1. BaMg$_{6}$Si$_{2}$ (P4/mmm, tetragonal), (103)-oriented surface: r2SCAN meta-GGA work function 3.3 eV
2. Sc5Rh2Al4 (Pbam), (010) surface: r2SCAN meta-GGA work function 3.6 eV
3. Hf$_{5}$CuPb$_{3}$ (P6$_{3}$/mcm, hexagonal), (21$\bar{3}$0)-oriented surface: r2SCAN meta-GGA work function 4.2 eV
4. MgCoAl$_{4}$ (Cmcm, orthorhombic), (111)-oriented surface: r2SCAN meta-GGA work function 4.0 eV
5. orthorhombic LaMnO$_{3}$, (001)-oriented surface: r2SCAN meta-GGA work function 4.2 eV
6. kotulskite (PdTe), (21$\bar{3}$0)-oriented surface: r2SCAN meta-GGA work function 4.9 eV
7. HfTa$_{2}$C$_{2}$ (Immm, orthorhombic), (103)-oriented surface: r2SCAN meta-GGA work function 3.9 eV
8. Cu$_{5}$Ge (R32, rhombohedral), (01$\bar{1}$2)-oriented surface: r2SCAN+rVV10 work function 4.5 eV
9. SrNi2Pt3 (P6/mmm), (21-30) surface: r2SCAN meta-GGA work function 3.8 eV
10. HgPb$_{26}$ (Fm$\bar{3}$m, cubic), (211)-oriented surface: r2SCAN meta-GGA work function 3.9 eV
11. Cu$_{7}$Au (P4/mmm, tetragonal), (112)-oriented surface: r2SCAN+rVV10 work function 5.0 eV
12. Dy$_{2}$Ta$_{3}$Ge$_{4}$ (P2$_{1}$/c, monoclinic), (011)-oriented surface: r2SCAN meta-GGA work function 3.6 eV
13. Mn$_{2}$Pt$_{5}$Ga (Pbam, orthorhombic), (010)-oriented surface: r2SCAN meta-GGA work function 4.9 eV
14. SmMg2Pt (Cmcm), (130) face: r2SCAN meta-GGA work function 3.5 eV
15. Ca$_{4}$Hg$_{3}$Sb (I4/mmm, tetragonal), (314)-oriented surface: r2SCAN meta-GGA work function 3.0 eV
16. Sc$_{3}$V$_{2}$Si$_{3}$ (P6$_{3}$/mcm, hexagonal), (10$\bar{1}$2)-oriented surface: r2SCAN meta-GGA work function 3.8 eV
17. Sc2Au2Tl (P4/mbm), (310) surface: r2SCAN+rVV10 work function 4.1 eV
18. Ni3GaGe2 (P6/mmm), (11-21) surface, no spin: r2SCAN meta-GGA work function 4.7 eV
19. Sr3Ag2Sn3 (Cmcm), (041) surface: r2SCAN+rVV10 work function 2.7 eV
20. Hf2Ti3Ga4 (Cmcm), (100) surface: r2SCAN meta-GGA work function 4.6 eV
21. Hf4SnN3 (P63/mmc), (10-12) surface: r2SCAN meta-GGA work function 3.3 eV
22. CaZnSi (P63/mmc), (10-12) surface: r2SCAN meta-GGA work function 3.8 eV
23. La3In4Ge (I4/mcm), (100) surface: r2SCAN+rVV10 work function 3.6 eV
24. Si$_{3}$C (P$\bar{4}$m2, tetragonal), (111)-oriented surface: r2SCAN meta-GGA work function 4.7 eV
25. Zr$_{2}$CoNi (Fm$\bar{3}$m, cubic), (110)-oriented surface: r2SCAN meta-GGA work function 3.8 eV
26. fcc Y, (100)-oriented surface: r2SCAN+rVV10 work function 2.8 eV; vs expt.: Y (P63/mmc): work function = 3.1 eV (photoelectric measurement)
27. CaTi$_{2}$Rh$_{3}$ (P4/mmm, tetragonal), (001)-oriented surface: r2SCAN meta-GGA work function 2.1 eV
28. Sc4CoRu3 (I4/mmm), (100) surface: r2SCAN meta-GGA work function 3.9 eV
29. Ta2NbOs (Fm-3m), (211) surface: r2SCAN meta-GGA work function 4.0 eV
30. HfIrCu (Cmcm), (110) surface: r2SCAN meta-GGA work function 4.2 eV
31. Zr6Sb2N (C2/m), (010) surface: r2SCAN meta-GGA work function 3.2 eV
32. CaAu (Cmcm, orthorhombic), (150)-oriented surface: r2SCAN meta-GGA work function 3.0 eV